DFT results

Crystal; Space group; Case; Method; Remark; Result; expt.
Al2BiSb; R3m; (11-20) surface; r2SCAN; on (11−20), with the saddle 0.04 eV below the gas; dissociative adsorption barrier of gas-phase NH3 (r2SCAN) 0.00 eV; -
Ba4Te3; I-43d; -; r2SCAN+rVV10; -; ΔEf -1.7 eV atom⁻¹; -
2H-AlAuO2; -; -; r2SCAN; -; "volumetric mass density 9.55 g/cm³; energy above the lowest-energy combination of other phases 15 meV per atom; atomisation energy per atom 5.26 eV atom⁻¹"; -
Al3CsIr4Sn; P4/nmm; (001) surface; r2SCAN+rVV10; -; γ_surf 0.1 J/m^2; -
CoNiO4Si; Imma; ion: O, by: vacancy, directions: 1; r2SCAN+U (on a learned potential's structures, which DFT didn't relax again where its forces were small, with any size correction from that potential's own relaxations); -; diffusion barrier of oxygen vacancies along the easiest route 1.43 eV; -
ullmannite-type IrSbSe; -; -; r2SCAN+rVV10; -; ΔEf -0.6 eV atom⁻¹; -
Na4Fe5Ge7O24; P1; (1-10) surface, on: anion, u: Fe 0; r2SCAN+U with 0 eV on Fe; -; H adsorption energy at an anion site -1.84 eV; -
AuF30LiSi4Zn4; P-1; -; r2SCAN; -; high-frequency dielectric constant ε∞ (r2SCAN) 2.54; -
tetragonal dibarium magnesium disilicate; -; -; HSE06; -; magnetic moment 0.0 μ_B/atom; -
AgZn2AlO4; I-42m; (102) surface; r2SCAN; -; γ_surf 1.2 J/m^2; -
BHf5Si3; P6_3/mcm; (10-12) surface; r2SCAN; -; γ_surf 2.1 J/m^2; -
Ag8AtIn8S7SbTe7; P1; -; HSEsol; -; energy above the lowest-energy combination of other phases 58 meV per atom; -
Cu2GeS3 (copper germanium sulphide); Imm2; -; HSE06; -; "calculated minimum direct band gap 0.65 eV; bandgap calculated with spin–orbit coupling (SOC) 0.65 eV"; Cu2GeS3 (Cc): band gap = 1.65 eV (powder, 295 K, quantum-efficiency edge), band gap = 1.59 eV (exciton photoluminescence)
Pd5PtSi2Sn; Pm; (21-1) surface; r2SCAN; on the PtSi side of (21−1), nearest to Pt and Si; "dissociative adsorption barrier of gas-phase CO2 (r2SCAN) 0.62 eV; kinetic barrier to dissociation of surface-bound CO2 with the r2SCAN meta-GGA 0.48 eV; dissociative chemisorption energy of CO2 with fragments on neighbouring sites at the r²SCAN level -0.68 eV"; -
N3Te6Y7; P-31m; -; r2SCAN+rVV10; -; volume per atom 25 Å³ per atom; -
Ga6O14Sr5; Cmc2_1; -; HSE06; -; calculated minimum direct band gap 4.72 eV; -
Al12O24SnSr8; Pm-3m; (110) surface; r2SCAN; -; work function 3.5 eV; -
BeLi4O8Pr2Si; P-42m; -; r2SCAN; -; "modulus of rigidity 66 GPa; Young's modulus 172 GPa"; -
Ag5In2O6; P-31m; -; r2SCAN; -; ΔEf -0.8 eV atom⁻¹; -
Be24PtTe32Zn7; P-42m; (101) surface; r2SCAN; -; γ_surf 0.4 J/m^2; -
Ac2O3 (actinium sesquioxide); P-3m1; -; r2SCAN; -; compression modulus 108 GPa; -
B28BiHgSc5Zr10; P3m1; -; r2SCAN; -; "volumetric mass density 6.12 g/cm³; energy above the lowest-energy combination of other phases 34 meV per atom; atomisation energy per atom 6.59 eV atom⁻¹; DOS(EF) 0.18 per eV per atom"; -
Au5Ca6Sb; Immm; (123) surface; r2SCAN; -; work function 3.0 eV; -
AlFO5Ti2; I4/m; -; r2SCAN; -; "volumetric mass density 3.69 g/cm³; energy above the lowest-energy combination of other phases 52 meV per atom; atomisation energy per atom 6.47 eV atom⁻¹"; -
MoSiN3H; R3m; scheme: MBD-FI, parts: layers; HSE06+MBD-FI (on r2SCAN+D4's structures); -; interlayer binding energy (HSE06+MBD-FI) 39.5 meV Å⁻²; -
HfOS; P4/nmm; -; r2SCAN+rVV10; -; magnetic moment 0.0 μ_B/atom; -
Al2TiO5 (dialuminium titanium pentaoxide); Pnma; -; r2SCAN; -; "modulus of rigidity 104 GPa; Young's modulus 267 GPa"; Al2TiO5 (Cmcm): Young's modulus = 13 GPa
Ba4SnGe; P21/m; -; r2SCAN; -; magnetic moment 0.0 μ_B/atom; -
Ga2SbS2; P-3; -; HSE06; -; calculated E_gap 1.5 eV; -
Bi8Se; P-3m1; (01-13) surface; r2SCAN+D4; -; work function 4.2 eV; -
BrPS2Zn4; I-42m; (101) surface; r2SCAN; -; E_vac − E_VBM 6.1 eV; -
VP2O6; C2/c; -; r2SCAN+U; -; "volumetric mass density 3.13 g/cm³; energy above the lowest-energy combination of other phases 13 meV per atom"; -